Calculated properties

We ran r2SCAN on Ca5B3O9F [Cm, no. 8] (at 8 GPa) and found that its min. optical phonon freq. at Γ (imag. as negative) is -31.56 1/cm, its average high-frequency dielectric constant is 2.853 and its orientationally averaged refractive index in the long-wavelength limit is 1.689. We ran MACE-MPA-0 (machine-learned potential) on IrRhAl4 [C2/m, no. 12] and found that its min. optical phonon freq. at Γ (imag. as negative) is 65.92 1/cm. When Mg3N2 [P63/mmc, no. 194] is calculated with r²SCAN+D3(BJ), the min. optical phonon freq. at Γ (imag. as negative) is 143.8 1/cm, the average high-frequency dielectric constant is 4.886 and the orientationally averaged refractive index in the long-wavelength limit is 2.211. Measurements on Mg3N2 (Ia-3) find a refractive index of 2.3 (film, at 886 nm, spectroscopic ellipsometry). We ran PBEsol on SnCo3Ge2 [P6/mmm] and found that its min. optical phonon freq. at Γ (imag. as negative) is 93.45 1/cm.